Simulation summary

## Sr<sub>3</sub>VO<sub>5</sub> in Imma
r2SCAN+U results
theoretical direct band gap: 1.02 eV

## Ta<sub>4</sub>Ge in C2
r²SCAN results
average volume per atom: 18 A^3/atom

## NaCa5Ni4O12 in C2
r2SCAN+U results
ΔE<sub>f</sub>: -2.1 eV/atom

## Ba<sub>3</sub>Sr<sub>4</sub>Hf<sub>6</sub>V<sub>2</sub>As<sub>2</sub>O<sub>17</sub> in I4/mmm, double counting: following, bands: pbesol, kelvin: 600
PBEsol+DMFT at 600 K, paramagnetic results
paramagnetic DMFT band gap: 0.0 eV
DMFT persistent local moment: 2.85 μ_B
DMFT local moment μ<sub>loc</sub> (instantaneous): 3.23 μ_B

## Mn<sub>4</sub>BeAlB<sub>4</sub> in Pmmm
r²SCAN results
bulk modulus B: 138 GPa

## S<sub>4</sub>O<sub>12</sub> in P-42<sub>1</sub>c
r2SCAN+D4 results
average volume per atom: 13 A^3/atom
observed: S4O12 (Pna21): volume 14.49 Å³/atom (diffraction)

## Nb<sub>2</sub>Mn<sub>3</sub>Al(0001) surface in P6<sub>3</sub>/mmc
r²SCAN results
work function Φ: 4.2 eV

## ordered Sr<sub>0.25</sub>Ca<sub>0.75</sub>CrO<sub>2</sub> in P4/mmm
r2SCAN+U results
density ρ: 4.52 g/cm3
formation energy with respect to competing phases: 84 meV/atom